MS-PBEl gives Sb substituting for Ta in TaNb2MoS8 in P-6m2 (1 in 4) a density of states within about 0.4 eV of the Fermi energy of 0.322 states/eV per atom, a spin polarisation near the Fermi level of -29.60 % and a max. atomic spin moment m_s of 0.564 μB. DFT-HSE06 predicts that UCdO₄ in Cmmm has a unit-cell edge length a of 6.878 Å, a unit-cell edge length b of 7.054 Å, a unit-cell parameter c of 3.511 Å, a density of 8.079 g/cm3, a mean nearest-neighbour (NN) spacing of 2.053 Å and a minimum atomic pair distance r_min of 1.909 Å. Experiment gives it a = 6.849 Å (X-ray powder diffraction, on the paper's own axes). PET-MAD-S 1.6 (machine-learned potential) gives Nb₅CuO₆ in P4/mmm (distant dopant pair) a pair association energy (negative favors association) of 0.093 eV. SevenNet-l3i5 (machine-learned potential) gives a neutral N interstitial in Ta4W3Ru in Pmmm (32-atom cell, from the pure elements) a formation energy of -0.66 eV. DFT-r2SCAN predicts that Ta_Ti (next to 12 Co and 4 Ti) in Ti₃NbCo₈ in Cm (1-in-9 replacement) has an energy of substitution of 0.28 eV. DFT-PBEsol gives v_Ge× (11-fold site) in Mn₁₂Ge₅ in R32 (34 atoms/cell) (remark: doubtful) a density of states within about 0.4 eV of the Fermi energy of 1.055 states/eV per atom, a spin polarisation near the Fermi level of 11.41 %, a net spin magnetization integrated over the cell of 37.46 μB and a max. atomic spin moment m_s of 2.138 μB. DFT-HSE06 gives the (100) surface of Ba2Mn3As2O2 in I4/mmm (7.8 Å film) (remark: not the ground state) a calculated band gap of 0.00 eV. DFT-HSE06 gives CoCuIn₃ (11-20) in P3m1 (film 6.6 angstroms in thickness) (remark: doubtful: it includes the strain energy of another functional's geometry) a surface energy of 1.00 J/m2. HSE12 gives Y₅IrZn₄ in P4/mmm a density of states within about 0.2 eV of the Fermi energy of 0.544 states/eV per atom. mBEEF predicts that a thin (10-10)-oriented layer of AlSiO₃ (~8 Å thick, indexed on the ordered crystal's axes, outermost O replaced by Se) has an IP of 5.43 eV. DFT-HSE06 predicts that Te_Ta in fergusonite lutetium tantalate in C2/c (1-in-4 replacement) has a unit-cell edge length a of 6.934 Å, a unit-cell edge length b of 10.88 Å, a unit-cell parameter c of 5.055 Å, an average distance from the impurity site to the 4 nearest atoms of 1.950 Å and a change in cell volume per atom of 1.359 %. MACE-MPA-0 (machine-learned potential) predicts that MgLaRhSi₂ in F222 has an atomic volume of 19.0 A^3/atom. optB86b-vdW predicts that a thin (001)-oriented layer of germanium ditelluride (about 12 Å thick, with sulfur in place of the outermost tellurium) has an IP of 5.23 eV. DFT-PBEsol gives Nb_Hf (site 2 of 2) in Hf₂Zr₂WC₅ in R3m (1-in-6 replacement) (remark: doubtful: the cells may differ in a second way, such as a distortion that only some of them made, so their differences needn't come from the stated change) a density of states within about 0.4 eV of the Fermi energy of 0.217 states/eV per atom. DFT-r2SCAN predicts that Br_Cl (site 1 of 2) in Cs₄AuHCl₂ in P2/m (1-in-8 replacement) has an energy of substitution of 0.23 eV. DFT-PBEsol predicts that v_Y× in LaYPd₆ in P4/mmm (supercell size: 32 atoms, reference: pure elements) (remark: doubtful) has a formation energy of 5.85 eV. DFT-PBEsol gives a neutral Ag-on-Te antisite (site 2 of 2) in ScAgTe2 in P2/m (32-atom cell) an average outward movement of the atoms coordinating the defect site of -0.086 Å and a greatest distance moved by any host atom of 0.820 Å. DFT-HSE06 gives a neutral Bi vacancy in Ti6InBi in Amm2 (32-atom cell) (remark: doubtful: the average over energy may be far from the value at the Fermi level itself, and can even change the other way) a density of states within about 0.4 eV of the Fermi energy of 0.805 states/eV per atom. r2SCAN+SOC gives ZrTi₂V₂N₅ (001) in I4/mmm (film 10.6 angstroms in thickness) a density of states within about 0.2 eV of the Fermi energy of 0.647 states/eV per atom. DFT-r2SCAN predicts that the (110) surface of RhCo4 in I4/mmm (3.6 Å film) has a net spin moment of 1.83 μB/atom. DFT-HSE06 gives Hf₃NiGe₂ (100) in Pnma (film 10.6 angstroms in thickness) a density of states within about 0.2 eV of the Fermi energy of 0.375 states/eV per atom. DFT-r2SCAN gives Li8Be4SnGe3 in P-43m an electron band mass of 0.30 m_e. PET-OMat-S (machine-learned potential) gives InAl₂N₃ (010) in Cc (film 14.6 angstroms in thickness) a surface energy of 1.82 J/m2. DFT-HSE06 gives Sc2TiRu3Si3 in Amm2 a calculated band gap of 0.00 eV.